WC gives the Fe-Co-Sn compound FeCoSn4 (I422, no. 97) a density of states within about 0.2 eV of the Fermi level of 0.734 states/eV per atom, a spin polarisation near the Fermi level of -34.44 % and a largest spin moment on one atom of 1.201 μB.

LDA predicts that AlB2 (P6/mmm) (+2% uniaxial strain along [1-100]) has a density of states within about 0.2 eV of the Fermi level of 0.122 states/eV per atom, an energy relative to the unstrained cell of 5.785 meV/atom and a uniaxial stress, positive in tension of 10.99 GPa.

HISS predicts that TiIrCu4 (F-43m) (-1.2% biaxial strain in the (001) plane) has a density of states within about 0.2 eV of the Fermi level of 0.628 states/eV per atom, an energy relative to the unstrained cell of 3.923 meV/atom and a mean in-plane stress, positive in tension of -4.193 GPa.

PBEsol predicts that the barium strontium magnesium silicide BaSrMg2Si2 (P4mm, no. 99) (uniaxial strain ε = -3.6% along [100]) has a density of states within about 0.2 eV of the Fermi level of 0.108 states/eV per atom, an energy relative to the unstrained cell of 8.563 meV/atom and a uniaxial stress, positive in tension of -2.903 GPa.

PBEsol predicts that the Al-Mo compound AlMo5 (Cmmm, no. 65) ((010) biaxial strain, ε = -1.5%) has a density of states within about 0.2 eV of the Fermi level of 0.727 states/eV per atom, an energy relative to the unstrained cell of 6.588 meV/atom and a mean in-plane stress, positive in tension of -4.829 GPa.

optPBE-vdW gives BeSnGe2As4 (I-42m) a density of states within about 0.2 eV of the Fermi level of 0.535 states/eV per atom.

AM05 gives the titanium zirconium nitride TiZr2N (Immm, no. 71) a density of states within about 0.2 eV of the Fermi level of 0.786 states/eV per atom and a mean Fermi velocity of 2.843 10⁵ m/s.

r2SCAN gives Mn2Hg3Se2Te3 (C2/m) a density of states within about 0.2 eV of the Fermi level of 0.308 states/eV per atom, a spin polarisation near the Fermi level of 32.62 % and a largest spin moment on one atom of 3.634 μB.

HSE06 predicts that the Zr-Ru-In compound Zr5Ru4In (P4/mmm, no. 123) (remark: doubtful) has a density of states within about 0.2 eV of the Fermi level of 0.229 states/eV per atom.

TASK predicts that the manganese palladium phosphide MnPd5P (P4/mmm, no. 123) has a density of states within about 0.2 eV of the Fermi level of 0.236 states/eV per atom, a spin polarisation near the Fermi level of 36.28 % and a largest spin moment on one atom of 4.341 μB.

rMS-RPBEl gives the Mn-Ir-Ni-Al compound MnIrNiAl (Pmmm, no. 47) a density of states within about 0.2 eV of the Fermi level of 0.358 states/eV per atom, a mean Fermi velocity of 4.734 10⁵ m/s, a spin polarisation near the Fermi level of 28.99 % and a largest spin moment on one atom of 3.588 μB.

r2SCAN predicts that the Au-In-Sn compound Au6InSn (Cmmm, no. 65) (applied [100]–[010] shear of +2.25%) has a density of states within about 0.2 eV of the Fermi level of 0.345 states/eV per atom, an energy relative to the unstrained cell of 0.480 meV/atom and a shear stress of 0.374 GPa.

HSE06 gives Hf3TaBi2As2 (P3m1) (on the lattice of Hf3ZrBi2As2) a density of states within about 0.2 eV of the Fermi level of 0.298 states/eV per atom.

LDA+SOC gives Pt5InGe (P4/mmm) (+1.5% biaxial strain in the (001) plane) a density of states within about 0.2 eV of the Fermi level of 0.552 states/eV per atom.

optB88-vdW gives the Ru-Co compound Ru7Co (Fm-3m, no. 225) ((001) biaxial strain, ε = -1.6%) a density of states within about 0.2 eV of the Fermi level of 1.038 states/eV per atom.

LDA predicts that BrCoFeP (Pmm2, no. 25) has a density of states within about 0.2 eV of the Fermi level of 0.675 states/eV per atom and a mean Fermi velocity of 2.275 10⁵ m/s.

In the lab, Co (cubic close-packed (fcc), nanocrystalline, Fm-3m) shows an ordered moment of 1.8 μB (film, 21.6 nm, for Co, 300 K, SQUID magnetometry). HISS gives fcc Co a density of states within about 0.2 eV of the Fermi level of 0.426 states/eV per atom, a spin polarisation near the Fermi level of -57.99 % and a largest spin moment on one atom of 1.945 μB.

r2SCAN gives the Ag-Al compound Ag4Al (R-3m, no. 166) (with the lattice vectors of Ag4Sn) a density of states within about 0.2 eV of the Fermi level of 0.286 states/eV per atom.

PBEsol gives the Y-Cu-Zn compound Y4CuZn (P4/mmm, no. 123) a density of states within about 0.2 eV of the Fermi level of 1.344 states/eV per atom.

PBEsol gives Y4AlSb5 (I4/m) (on the lattice of Y4ScSb5) a density of states within about 0.2 eV of the Fermi level of 0.339 states/eV per atom.

WC predicts that Ru2Ni2Ge3Si (Pm) has a density of states within about 0.2 eV of the Fermi level of 0.352 states/eV per atom.

v2-sregTM predicts that InOPZn (Pmc21, no. 26) (-2.25% axial strain along [100] at fixed cross-section) has a density of states within about 0.2 eV of the Fermi level of 0.064 states/eV per atom.

PBEsol gives the Au-Ni-In compound Au3Ni4In2 (C2/m, no. 12) ((001) biaxial strain, ε = +1%) a density of states within about 0.2 eV of the Fermi level of 0.566 states/eV per atom, an energy relative to the unstrained cell of 2.337 meV/atom and a mean in-plane stress, positive in tension of 2.442 GPa.

PBEsol gives the calcium lanthanum platinum silicide CaLaPt2Si4 (Amm2, no. 38) a density of states within about 0.2 eV of the Fermi level of 0.389 states/eV per atom, a shear modulus (Hill average) of 51.82 GPa, a Young's modulus (Hill average) of 135.5 GPa, a Poisson's ratio (Hill average) of 0.307, a longitudinal speed of sound in a polycrystal of 4.975 km/s and a transverse speed of sound in a polycrystal of 2.625 km/s.

SCAN+rVV10 gives the La-Ni-Zn-Ga compound La2Ni4ZnGa3 (P-4m2, no. 115) (uniaxial strain ε = -1.2% along [110]) a density of states within about 0.2 eV of the Fermi level of 0.778 states/eV per atom.

As measured, Fe (γ, Fm-3m) has an ordered moment of 0.7 μB (for Fe, neutron diffraction). PBEsol predicts that Fe (Fm-3m, no. 225) has a density of states within about 0.2 eV of the Fermi level of 1.601 states/eV per atom, a mean Fermi velocity of 3.819 10⁵ m/s, a spin polarisation near the Fermi level of -8.56 % and a largest spin moment on one atom of 0.495 μB.

r²SCAN+rVV10 predicts that Ta4OsFe3 (P4/mmm) has a density of states within about 0.2 eV of the Fermi level of 0.554 states/eV per atom, a spin polarisation near the Fermi level of 54.80 % and a largest spin moment on one atom of 1.885 μB.

OFR2 gives the strontium platinum silver antimonide Sr2Pt4AgSb3 (P-4m2, no. 115) (uniaxial strain ε = -4.5% along [001]) a density of states within about 0.2 eV of the Fermi level of 0.381 states/eV per atom and a uniaxial stress, positive in tension of -3.027 GPa.

r2SCAN predicts that MnP-type AsMo (Pnma, no. 62) (applied [001]–[010] shear of +4.5%) has a density of states within about 0.2 eV of the Fermi level of 0.547 states/eV per atom, an energy relative to the unstrained cell of 6.754 meV/atom and a shear stress of 2.837 GPa.

r2SCAN gives the francium palladium fluoride Fr2PdF5 (P4/mmm, no. 123) ((001) biaxial strain, ε = -0.5%) a density of states within about 0.2 eV of the Fermi level of 0.074 states/eV per atom, an energy relative to the unstrained cell of 0.337 meV/atom and a mean in-plane stress, positive in tension of -0.182 GPa.

r2SCAN gives Hf5Mo4 (P-3m1) a density of states within about 0.2 eV of the Fermi level of 1.020 states/eV per atom, a shear modulus (Hill average) of 53.04 GPa, a Young's modulus (Hill average) of 142.2 GPa, an elastic constant C11 of 219.0 GPa, an elastic constant C12 of 112.4 GPa and an elastic constant C13 of 107.7 GPa.

r²SCAN+SOC predicts that Ti2RuGe2 (P4/mbm) has a density of states within about 0.2 eV of the Fermi level of 0.527 states/eV per atom.